| Formula | Space group | System | Functional | Remark | Result | experiment |
|---|---|---|---|---|---|---|
| Ni$_{2}$SeS | P-6m2, no. 187 | uniaxial [1-100] strain of +1% | vdW-DF-cx | - | density of states within about 0.2 eV of the Fermi level 0.657 states/eV per atom; mean Fermi velocity 3.620 10⁵ m/s | - |
| CuPt-ordered Ga$_{2}$PAs | - | - | PET-OMat-S+D3(BJ) (machine-learned potential) | - | formation energy -0.34 eV per atom | - |
| Zr$_{2}$GeSiSe$_{8}$ | Pmmm, no. 47 | - | GGA-PBEsol | - | density of states within about 0.4 eV of the Fermi level 0.384 states/eV per atom | - |
| ScBiAl$_{2}$O$_{6}$ | P4/mmm, no. 123 | - | LDA | without LO-TO splitting | highest zone-center phonon frequency 900 cm⁻¹ | - |
| antiperovskite Co$_{4}$N | - | - | LDA | - | density of states within about 0.2 eV of the Fermi level 1.389 states/eV per atom; spin polarisation near the Fermi level -74.86 %; largest spin moment on one atom 1.865 μB | Co4N (Pm-3m): ordered moment 1.75 μB (film, for Co, 17 K, polarised neutron reflectivity at 0.5 T) |
| Ga$_{5}$P$_{2}$As$_{3}$ | R3m, no. 160 | uniaxial ε_[11-20] = +2.25%, ε$_{⊥}$ = 0 | GGA-PBEsol | - | hole mass (harmonic mean over directions) 0.112 m_e; energy relative to the unstrained cell 4.495 meV/atom; uniaxial stress, positive in tension 3.066 GPa | - |
| InAl$_{3}$N$_{4}$ | Cm, no. 8 | - | r²SCAN | - | shortest distance from N to its first shell of neighbours 1.853 Å; longest distance from N to its first shell of neighbours 2.122 Å | - |
| ZrCr3B2 | P6/mmm | - | PET-OMat-S (machine-learned potential) | - | lowest optical phonon at the zone centre (negative if imaginary) 155.6 cm⁻¹ | - |
| Mn6FeNi | Pm-3 | - | GGA-PBE | doubtful | volume 10.7 Å³ per atom | - |
| HfTaSi$_{4}$ | F222, no. 22 | - | SCAN | - | density of states within about 0.2 eV of the Fermi level 0.218 states/eV per atom | - |
| 1T-RhTe2 | P-3m1 | - | PBE+D3(BJ) | - | resistivity times mean free path, ρλ (in the basal plane) 10.27 10⁻¹⁶ Ω m²; resistivity times mean free path, ρλ (along c) 16.26 10⁻¹⁶ Ω m² | - |
| MgZnO$_{2}$ | P-6m2, no. 187 | uniaxial [0001] strain of +1.6% | r²SCAN | - | volume 11.2 Å³ per atom | - |